Simulation summary

formula; symmetry; measured; theory; cell volume per atom [Å³/atom]
MgGaAs; C2, No. 5; -; r2SCAN+D3(BJ)-ATM; 22.1
SnO2; P-3m1; SnO2 (P42/mnm): volume = 11.92 Å³/atom (diffraction); rev-vdW-DF2; 13.6
VW2Pd12; I4/m; -; PET-OMat-S (machine-learned potential); 15.0
RbNa2As; Pmmn; -; r²SCAN; 31.8
IrInO4; P2/c, No. 13; -; SevenNet-l3i5 (machine-learned potential); 12.2
SrBiO3; C2/m, No. 12; SrBiO3 (P21/c): volume = 15.38 Å³/atom (diffraction); r²SCAN; 15.7
TiAg2F8; P-3m1; -; SevenNet-0 (machine-learned potential); 14.7
Mg4GaSn; P4/mmm, No. 123; -; r2SCAN+D3(BJ)-ATM; 23.7
Co3Tl2O8; C2/m; -; r2SCAN+rVV10; 10.9
CaZr4Zn5; P4/mmm, No. 123; -; r2SCAN+rVV10; 19.1
NiPtO4; P2/m; -; BEEF-vdW; 12.1
AuAlS2; Ibam, No. 72; -; r2SCAN+D3(BJ); 21.2
BaSr3Sn2O8; Cm, No. 8; -; SevenNet-l3i5 (machine-learned potential); 15.9
AgAs2; P21/c; -; PBEsol; 22.1
Nb6MoCr; I4/mmm, No. 139; -; r²SCAN; 16.8
Be2Mg4TeSe2S3; Cm, No. 8; -; r²SCAN; 22.5
Pu4O4I3Cl; I4mm, No. 107; -; PBEsol; 23.4
FeCo5Zn2; I4/mmm, No. 139; -; PET-OMat-S (machine-learned potential); 11.6
K3RbAuBr2Cl; Pm, No. 6; -; PBEsol; 35.5
Pd4In3Al; P4/mmm, No. 123; -; r²SCAN; 16.6
RbAg3Te2; C2/m; -; HSE06; 38.4
Hf4Ti8Bi3Sb; Cm, No. 8; -; PET-MAD-S 1.6 (machine-learned potential); 20.3
Ti2ZnO; Cmcm, No. 63; -; PBEsol; 12.3
SnGeC2; Amm2; -; PET-OMat-S (machine-learned potential); 20.0